r²SCAN run on γ-Nb4N3 in I4/mmm, Mg substituting for Nb (5-fold site), 25% Mg finished: lattice parameter a = 4.373 Å, lattice constant c = 8.589 Å, doped-site bond distance d_avg, averaged over the 5 nearest neighbours = 2.189 Å, ΔV_atom/V_atom = -1.352 %
GGA-PBEsol run on BZO in I4/mcm finished: lattice parameter a = 5.897 Å, lattice constant c = 8.380 Å
r²SCAN run on Ga4AsSb3 in Cm finished: lattice parameter a = 14.76 Å, lattice parameter b = 8.514 Å, lattice constant c = 7.359 Å
r²SCAN run on Sc2InN in R-3m finished: lattice parameter a = 3.275 Å, lattice constant c = 22.22 Å
r²SCAN run on RhPt2ZnO6 in Cmmm, selenium incorporated on the oxygen sublattice (Se_O) (4-fold site), 1/18 substitution finished: lattice parameter a = 7.332 Å, lattice parameter b = 10.15 Å, lattice constant c = 3.137 Å, doped-site bond distance d_avg, averaged over the 4 nearest neighbours = 2.336 Å, ΔV_atom/V_atom = 5.038 %
r²SCAN run on ScIn2Hf4N7 in C2/m, aluminum incorporated on the indium sublattice (Al_In), 1/4 substitution finished: lattice parameter a = 13.97 Å, lattice parameter b = 3.194 Å, lattice constant c = 7.865 Å, doped-site bond distance d_avg, averaged over the 6 nearest neighbours = 2.151 Å, ΔV_atom/V_atom = -2.471 %
r²SCAN run on half-Heusler HfRhAs in F-43m, Sc substituting for Hf, 1 in 8 finished: lattice parameter a = 6.047 Å, doped-site bond distance d_avg, averaged over the 4 nearest neighbours = 2.652 Å, ΔV_atom/V_atom = 0.115 %
r²SCAN run on ZnTa2N4 in I41/amd finished: lattice parameter a = 6.172 Å, lattice constant c = 8.727 Å
GGA-PBEsol run on super-Cmcm indium(III) antimonide, silicon incorporated on the indium sublattice (Si_In) (site 1 of 2), 1/12 substitution (remark: doubtful: the cells may differ in a second way, such as a distortion that only some of them made, so their differences needn't come from the stated change) finished: lattice parameter a = 6.003 Å, lattice parameter b = 6.003 Å, lattice constant c = 18.27 Å, doped-site bond distance d_avg, averaged over the 8 nearest neighbours = 3.216 Å, ΔV_atom/V_atom = 0.703 %
r²SCAN run on Ti4RuAg in P4/mmm finished: lattice parameter a = 3.027 Å, lattice constant c = 10.61 Å, crystal density = 6.839 g/cm^3, mean nearest-neighbour distance = 2.736 Å, shortest interatomic distance d_min = 2.636 Å
r²SCAN run on lead cobalt tungstate in C2/m (remark: not the ground state) finished: lattice parameter a = 9.728 Å, lattice parameter b = 5.632 Å, lattice constant c = 5.693 Å; vs measured: b = 5.678 Å (250 K, neutron powder diffraction, on the paper's own axes)
r²SCAN run on Sc4C2SSe in P-6m2, P substituting for C, 1 in 8 finished: lattice parameter a = 3.517 Å, lattice constant c = 12.14 Å, doped-site bond distance d_avg, averaged over the 6 nearest neighbours = 2.515 Å, ΔV_atom/V_atom = 2.535 %
GGA-PBEsol run on uranium trialuminide in Pm-3m finished: lattice parameter a = 4.225 Å; vs measured: a = 4.287 Å (cubic)
r²SCAN run on HfTiAsP in P-6m2, silicon incorporated on the arsenic sublattice (Si_As) (next to 6 Hf), 25% Si doping finished: lattice parameter a = 3.633 Å, lattice constant c = 12.23 Å, doped-site bond distance d_avg, averaged over the 6 nearest neighbours = 2.705 Å, ΔV_atom/V_atom = 0.010 %
r²SCAN run on chromium gallium carbide MAX phase, yttrium incorporated on the chromium sublattice (Y_Cr), 1/16 substitution (remark: doubtful) finished: lattice parameter a = 2.941 Å, lattice constant c = 12.76 Å, doped-site bond distance d_avg, averaged over the 3 nearest neighbours = 2.312 Å, ΔV_atom/V_atom = 9.782 %
r²SCAN run on HfCuZn in P31m, palladium incorporated on the copper sublattice (Pd_Cu) (next to 6 Hf and 3 Zn), 1/9 substitution finished: lattice parameter a = 6.803 Å, lattice constant c = 3.540 Å, doped-site bond distance d_avg, averaged over the 9 nearest neighbours = 2.698 Å, ΔV_atom/V_atom = 1.028 %